Computed values

compound	symmetry	case	method	remark	average volume per atom [A^3/atom]	expt.
Rb2CdF4	I4/mmm	-0.8% biaxial strain in the (001) plane	r2SCAN+D3(BJ)-ATM	-	19	-
HgCsSb	No. 160	-	r2SCAN meta-GGA	-	43	-
NbLaBa2O6	No. 148	-	WC	-	16	NbLaBa2O6 (C2/m): volume 15.61 Å³/atom (300 K, diffraction)
PdScSi	No. 189	-	r2SCAN+rVV10	-	16	-
NbCoGe	F-43m	-	r2SCAN meta-GGA	-	15	-
ordered InAs0.6Sb0.4	No. 160	-	PET-OMAD-S (machine-learned potential)	-	31	-
V3NbTa2AsP5	No. 8	-	r2SCAN meta-GGA	-	15	-
RhAsSe	No. 198	at 10 GPa	DFT (PBEsol)	-	16	-
La2Ni2O3N	Fmmm	-	r2SCAN meta-GGA	-	13	-
ZnBe2	No. 227	-	HSE06 hybrid DFT	-	10	-
AgAuSn	F-43m	-	DFT (PBEsol)	-	22	-
W3Ta5	No. 65	-	DFT (PBEsol)	-	17	-
HfZrO4	Pc	+0.5% biaxial strain in the (001) plane	PET-OMat-S+D3(BJ) (machine-learned potential)	-	11	-
FrInTe2	P63/mmc	-	PET-MAD-S 1.6 (machine-learned potential)	-	38	-
Ag2Cu3	C2/m	-	HSE06 hybrid DFT	-	14	-
Al4PAsSb2	P3m1	-	r2SCAN meta-GGA	-	25	-
Nb2Se5	No. 15	-	MACE-MPA-0 (machine-learned potential)	-	26	-
VTi3	Fm-3m	-	DFT (PBEsol)	doubtful	16	-
ScInAlN3	P-3m1	-	DFT-LDA	-	10	-
CuAg2AsTe4	No. 82	(110) plane strained biaxially by -1%	HISS	-	29	-
Ga3P2Sb	No. 44	-	DFT (PBEsol)	-	23	-
Ba4Sr2Te5S	Cm	-	HSE06 hybrid DFT	-	40	-
TiGeO4	No. 119	-	SCAN+rVV10	-	11	-
Pb2ScNaO6	No. 146	(10-10) plane strained biaxially by +0.5%	r2SCAN meta-GGA	-	13	-